Compound & Space group & System & Method & Remark & Result & measured \\
\hline
CdHfO$_3$ & C2/m & - & r2SCAN & - & density 8.290 g/cm³; mean distance to the nearest neighbour 2.060 Å; lattice constant a 12.19 Å; lattice constant b 3.251 Å; lattice constant c 7.173 Å; β of the conventional cell 107.1 ° & - \\
Mg2TiGeO6 & R3 & - & PBEsol0 & - & computed band gap 5.57 eV & - \\
GaAl3N4 & Pm & +3.6% uniaxial strain along [100], other dimensions held & WC & - & computed smallest direct gap 3.191 eV & Al0.75Ga0.25N (alloy, wurtzite, P63mc): band gap 5.25 eV (film, 300 K, deep-UV photoluminescence) \\
orthorhombic tridymite (SiO2) & C2221 & +2% biaxial strain in the (001) plane & non-SCC DFTB (tight binding) & without LO-TO splitting & highest zone-center phonon frequency 1242 cm⁻¹ & unstrained SiO2 (P42/mnm): highest zone-centre phonon 966.2 cm⁻¹ (Raman) \\
RhCo$_6$Ni$_5$ & P3m1 & +1.6% uniaxial strain along [0001] & PBE & - & volume 11.4 Å³ per atom & - \\
WVS4 & P-6m2 & - & PBE & - & density of states within about 0.2 eV of the Fermi level 0.273 states/eV per atom; spin polarisation near the Fermi level -40.40 %; largest spin moment on one atom 0.938 μB & - \\
Pb$_2$RuNbO$_6$ & P4/mmm & - & PBE & - & net magnetic moment 0.11 μB per atom & - \\
MoFe2B4 & Immm & - & LDA & - & net magnetic moment 0.20 μB per atom & - \\
LaCoNi$_2$B & Imma & - & PBE & - & largest spin moment on one atom 0.000 μB & - \\
cubic SrTiO$_3$ & - & +1.2% uniaxial strain along [111] & LDA & doubtful & lowest optical phonon at the zone centre (negative if imaginary) -44.67 cm⁻¹ & - \\
orthorhombic LaScO$_3$ & - & -1.2% biaxial strain in the (001) plane & PBE & - & volume 13.4 Å³ per atom & unstrained LaScO3 (Pnma): volume 13.31 Å³/atom (diffraction) \\
CdZn$_3$Te$_4$ & P$\bar{4}$3m & - & HSE06@PBE & - & computed band gap 1.90 eV & - \\